Calculated properties

r2SCAN meta-GGA gives RuFeAl2 (space group Fm-3m) (remark: doubtful: it includes the strain energy of another functional's geometry) an enthalpy of formation of -0.44 eV atom⁻¹.

r2SCAN meta-GGA predicts that monoclinic GaAl$_3$As$_2$PBi (space group Cm) has an enthalpy of formation of -0.39 eV atom⁻¹.

SevenNet-0 (machine-learned potential) predicts that tetragonal Pt$_3$Zr$_5$ (space group P$\bar{4}$m2) has an enthalpy of formation of -0.64 eV atom⁻¹.

DFT-LDA gives orthorhombic Sn$_3$PbTe$_4$ (space group Cmmm) an enthalpy of formation of -0.29 eV atom⁻¹.

SevenNet-l3i5 (machine-learned potential) predicts that eta-Sn$_4$Au (space group Ccce) has an enthalpy of formation of -0.07 eV atom⁻¹. When Sn4Au (Aea2) is measured, the formation enthalpy is -39.5 kJ/mol (by solution calorimetry).

r2SCAN+SOC gives tetragonal Ir$_5$Ti$_4$Sc (space group P4/mmm) (remark: doubtful: it includes the strain energy of another functional's geometry) an enthalpy of formation of -0.96 eV atom⁻¹.

GAM predicts that tetragonal RhLaGeO (space group P4/nmm) (remark: doubtful: it includes the strain energy of another functional's geometry) has an enthalpy of formation of -1.65 eV atom⁻¹.

r2SCAN meta-GGA gives orthorhombic AuAg$_5$La$_2$Ca (space group Amm2) an enthalpy of formation of -0.38 eV atom⁻¹.

r2SCAN+D3(BJ) gives monoclinic Lu$_2$Ge$_2$O$_7$ (space group C2/m) an enthalpy of formation of -2.84 eV atom⁻¹.

DFT (PBEsol) gives orthorhombic FeCa$_3$N$_3$ (space group Cmcm) an enthalpy of formation of -0.86 eV atom⁻¹.

BEEF-vdW predicts that trigonal Cu$_7$Ni$_5$ (space group P3m1) (remark: doubtful: it includes the strain energy of another functional's geometry) has an enthalpy of formation of 0.05 eV atom⁻¹.

DFT (PBEsol) gives monoclinic Tl$_4$Sc$_2$InLuSe$_8$ (space group C2/m) an enthalpy of formation of -1.05 eV atom⁻¹.

vdW-DF2 gives tetragonal Ni$_3$Ta (remark: doubtful: it includes the strain energy of another functional's geometry) an enthalpy of formation of -0.27 eV atom⁻¹.

HSE06 hybrid DFT predicts that Fe2Co3Si3 (space group Amm2) (remark: doubtful: it includes the strain energy of another functional's geometry) has an enthalpy of formation of -0.16 eV atom⁻¹.

DFT (PBEsol) gives cubic RuMnNbTi (space group F$\bar{4}$3m) an enthalpy of formation of -0.40 eV atom⁻¹.

AM05 predicts that cubic Bi$_4$AuAg$_3$Sr$_4$ (space group P$\bar{4}$3m) has an enthalpy of formation of -0.59 eV atom⁻¹.

DFT (PBEsol) gives V2WSi6 (space group C222) an enthalpy of formation of -0.54 eV atom⁻¹.

PET-OMat-S (machine-learned potential) predicts that hexagonal Al$_3$CuNiPdZr$_3$ (space group P$\bar{6}$) has an enthalpy of formation of -0.61 eV atom⁻¹.

PET-OMAD-S (machine-learned potential) gives monoclinic Ge$_4$Sn$_4$Se$_3$STe$_4$ (space group Pm) an enthalpy of formation of -0.26 eV atom⁻¹.

PBEsol+D3(BJ) gives monoclinic Sn$_4$CaO$_9$ (space group C2) (remark: doubtful: it includes the strain energy of another functional's geometry) an enthalpy of formation of -1.76 eV atom⁻¹.

SevenNet-0 (machine-learned potential) gives tetragonal Cu$_2$Pd$_3$ (space group P4/mmm) an enthalpy of formation of -0.11 eV atom⁻¹.

SG4 predicts that orthorhombic Ga$_3$AlLa$_3$ (space group Imm2) has an enthalpy of formation of -0.60 eV atom⁻¹.

PBEsol+D3(BJ) predicts that rhombohedral B$_7$N$_5$P$_2$ (space group R3m) (remark: doubtful: it includes the strain energy of another functional's geometry) has an enthalpy of formation of -0.72 eV atom⁻¹.

DFT (PBEsol) predicts that tetragonal VRb$_2$Cl$_4$Br$_2$ (space group I4/mmm) has an enthalpy of formation of -1.55 eV atom⁻¹.

r2SCAN+rVV10+SOC predicts that orthorhombic Pb$_4$SSe$_3$ (space group Pmm2) has an enthalpy of formation of -0.57 eV atom⁻¹.

DFT-LDA gives ZrFeGa (space group P-62m) (remark: doubtful: it includes the strain energy of another functional's geometry) an enthalpy of formation of -0.50 eV atom⁻¹.

HSE06 hybrid DFT predicts that V2Mo3Cr4 (space group P-3m1) (remark: doubtful: it includes the strain energy of another functional's geometry) has an enthalpy of formation of 0.40 eV atom⁻¹.

DFT-LDA predicts that Li3Al2GaO6 (space group Cm) has an enthalpy of formation of -2.49 eV atom⁻¹.

r2SCAN meta-GGA predicts that Ni2AlSi3 (space group C2221) has an enthalpy of formation of -0.42 eV atom⁻¹.

SOGGA11 gives monoclinic SnCu$_4$Ni$_2$Sb$_7$ (space group Pm) (remark: doubtful: it includes the strain energy of another functional's geometry) an enthalpy of formation of -0.05 eV atom⁻¹.

DFT (PBEsol) gives monoclinic In$_4$Bi$_3$LaO$_{12}$ (space group Pm) an enthalpy of formation of -1.75 eV atom⁻¹.

MS-B86bl gives orthorhombic ReMo$_2$TaSe$_8$ (space group Pmm2) (remark: doubtful: it includes the strain energy of another functional's geometry) an enthalpy of formation of -0.49 eV atom⁻¹.